Simulation summary

Formula  Symmetry  Case  observed  Functional  Result
Cu6P3As  R-3m  -  -  DFT-PBEsol  crystallographic density Dx 5.919 g/cm³; mean nearest-neighbour (NN) spacing 2.300 Å; a 7.640 Å; cell parameter along the c axis 9.143 Å; average distance from the Cu site to its 8 nearest neighbors 2.502 Å
CdSnO3  No. 12  ε_biax = +2% in the (001) plane  -  MACE-MPA-0 (machine-learned potential)  strain energy 5.817 meV atom⁻¹; mean in-plane normal stress in the tension-positive convention 3.329 GPa
MnAu2  No. 139  ε_biax = +2.4% in the (001) plane  unstrained MnAu2 (tetragonal, I4/mmm): saturation moment per atom = 1.16 μB (in a saturating field, field-induced ferromagnetic state, extrapolated to infinite field and 0 K, magnetization)  vdW-DF-cx  net magnetization 1.34 μ_B/atom
wurtzite GaN  P63mc  -  band gap = 3.4 eV (hexagonal)  HSE03  calculated lowest direct bandgap 2.743 eV
YTaO4  P-4m2  at 8 GPa  YTaO4 (C2/c) at ambient pressure: band gap = 5.0 eV (transmittance)  DFT-PBE  calculated lowest direct bandgap 2.934 eV
KFeTe2  No. 15  ε_biax = +1.5% in the (010) plane  -  DFT-PBE  first-shell Fe bond distance (max.) 2.563 Å; strain perpendicular to the (010) plane -0.991 %
InGa5Se4S2  Cm  +2.4% biaxial strain in the (100) plane  -  PBE+D3(BJ)  CBM effective mass 0.12 m₀
Zn2Mn2SeTe3  P3m1  on the lattice of Cd2Mn2SeTe3  -  DFT-PBE  net magnetization 1.22 μ_B/atom
Zr2CoCu  No. 6  -  -  DFT-PBE  volume 17.0 A^3/atom
NiAg  No. 123  -  -  PET-OMat-S (machine-learned potential)  heat of formation 0.28 eV per atom
Fe5Ni3  No. 21  ε_biax = -1% in the (001) plane  -  SevenNet-0 (machine-learned potential)  strain energy 1.719 meV atom⁻¹; mean in-plane normal stress in the tension-positive convention -2.434 GPa
LaYS3  No. 156  -  LaYS3 (P21/m): band gap = 2.0 eV (at an unstated temperature)  GW (G0W0@PBE)  calculated lowest direct bandgap 3.268 eV